First-principles data

[DFT-r2SCAN] YFe₄B₂ (space group Cmmm, orthorhombic): spectral extent of optical hyperbolicity = 0.00 eV, mean interband ε″ (800–2500 nm) = 57
[r2SCAN+U] BaYbCo₄O₇ (space group Pna2₁, orthorhombic): mean atomic volume = 13 Å3/atom [experiment: volume 13.34 Å³/atom (diffraction)]
[r2SCAN+rVV10] Sn2BiSb2 (space group R-3m): calculated band gap including spin-orbit coupling = 0.00 eV
[DFT-r2SCAN] CaYMgAg (space group P4mm, tetragonal): perceptual lightness L* = 75, CIELAB a* = 5, colour coordinate b* = 0.00, C*ab = 5
[DFT-r2SCAN] Y₂Mg₃Pd₂ (space group C2/m, monoclinic): C_abs/V of a small sphere in water (400–700 nm) = 30 μm²/μm³, C_abs/V of a small sphere in water (700–1350 nm) = 4.4 μm²/μm³
[DFT-r2SCAN] NiIr3Zn4 (space group I4/mmm): modulus of the zinc nuclear quadrupole coupling e²Qq/h = 4.58 MHz, highest NQR transition frequency for Zn = 1.23 MHz
[DFT-r2SCAN] MoCoIr2 (space group Amm2): density of states at the Fermi level = 0.58 per eV per atom
[DFT-r2SCAN] ZnZrNb₂O₈ (space group P2, monoclinic): bulk modulus B0 = 166 GPa